Simulation summary

Ga3AlAsSb3 (Pmm2), ε_biax = +2.4% in the (100) plane | r2SCAN | lattice constant a: 4.214 Å | lattice constant b: 8.737 Å | lattice constant c: 6.151 Å | density: 4.960 g/cm³ | mean distance to the nearest neighbour: 2.593 Å | shortest distance from Ga to its first shell of neighbours: 2.534 Å
MgZn5Te6 (P3m1) | HSE06 | theoretical band gap: 2.26 eV
Ti3S2Se2Te2 (P3m1) | rVV10 | volume: 23.4 Å³/atom
Ba3Lu2O7 (I4/mmm), ε_biax = -1% in the (110) plane | MACE-MPA-0 (machine-learned potential) (remark: without LO-TO splitting) | top optical phonon: 542 cm-1
RhPt3 (Pm-3m) | r2SCAN | mean distance to the nearest neighbour: 2.762 Å | lattice constant a: 3.906 Å | mean distance from the Rh site to its 12 nearest neighbours: 2.762 Å
Ga5P4As (I-4m2) | DD-r2SCANH | theoretical band gap: 2.25 eV; vs experiment: Ga5P4As (alloy, F-43m): band gap 2.2 eV (300 K)
YSc2AlN4 (R-3m) | HSE06 | theoretical band gap: 1.15 eV
LaCd2 (Fd-3m) | AM05 | energy of formation: -0.35 eV/atom